cubic Ru2SrBaO6 (Fm-3m)
functional: GGA-PBEsol
unit-cell parameter a: 7.890 angstrom
volumetric mass density: 7.074 g/cm³
⟨d_NN⟩: 2.136 angstrom

InBiS3, sheet
functional: SCAN
remark: doubtful
ionization potential (IP): 6.42 eV

hexagonal Cr3Ge2 (P-6m2)
functional: PET-OMat-S (machine-learned potential)
remark: without LO-TO splitting
ω_max(Γ): 327 1/cm

cristobalite-type GeO2 (P41212)
functional: WC
calculated E_g (direct): 3.532 eV
lab value: GeO2 (rutile, P42/mnm): band gap 4.68 eV (10 K, optical absorption)

cubic CuLi2As (Fm-3m)
functional: GGA-PBE
electronic density of states near the Fermi level (within about 0.2 eV): 0.311 states/eV per atom
average Fermi velocity: 5.550 10⁵ m/s

trigonal Al10WTa (P312)
functional: LAK
remark: doubtful: it includes the strain energy of another functional's geometry
formation energy from the elements: -0.19 eV/atom

rhombohedral In5P4As (R3m)
functional: PET-MAD-S 1.6 (machine-learned potential)
cell volume per atom: 26.2 Å3/atom

In2Al2P3Sb (Amm2)
functional: PET-OMat-S (machine-learned potential)
elastic-constant Debye temperature T_D: 311.6 K

rhombohedral GaInPAs (R3m), under uniaxial strain of -1.5% in the [11-20] direction
functional: HSE06@PBE
calculated energy gap: 0.75 eV

orthorhombic SnSi3C2Ge2 (Pmm2), (001)-plane biaxial strain: +3%, cell clamped out of plane
functional: MACE-MPA-0 (machine-learned potential)
remark: doubtful: it relaxed to a cell whose proportions differ from the given one's by over 8%
energy relative to the unstrained structure: 14.79 meV atom⁻¹
half-trace of the in-plane stress tensor (compression negative): 4.394 GPa

BaLiTeF (P4/nmm), -2.4% biaxial strain in the (110) plane
functional: GGA-PBEsol
energy relative to the unstrained structure: 5.883 meV atom⁻¹
half-trace of the in-plane stress tensor (compression negative): -1.669 GPa

trigonal Al2PAs (P3m1), +3% (0001) biaxial strain
functional: GGA-PBE
unit-cell parameter a: 4.082 angstrom
length of lattice vector c: 6.429 angstrom
volumetric mass density: 2.861 g/cm³
⟨d_NN⟩: 2.438 angstrom
distance from arsenic to the closest atom in its first coordination shell: 2.493 angstrom
largest As–ligand distance in the first coordination shell: 2.497 angstrom